1. CuMnO₂ [#2], +2% uniaxial strain along [100]: SevenNet-0 (machine-learned potential) volume 12.3 Å³ per atom; vs observed: unstrained CuMnO2 (C2/m): volume = 11.38 Å³/atom (diffraction)
2. Au₂PbGa₂ [#194]: HSE volume 21.7 Å³ per atom
3. RbBiSTe [#160]: r²SCAN volume 33.8 Å³ per atom
4. MgGa2GeO6 [R-3]: BLYP volume 11.0 Å³ per atom
5. MnFe₄Ni₃ [#25]: MACE-MPA-0 (machine-learned potential) volume 11.4 Å³ per atom
6. Ni₃Ir [#71]: MACE-MPA-0 (machine-learned potential) volume 12.1 Å³ per atom
7. CuInSn [#216], +1% uniaxial strain along [100]: r²SCAN volume 21.4 Å³ per atom
8. RuNiSi [P4/nmm]: PET-OMat-S (machine-learned potential) volume 12.4 Å³ per atom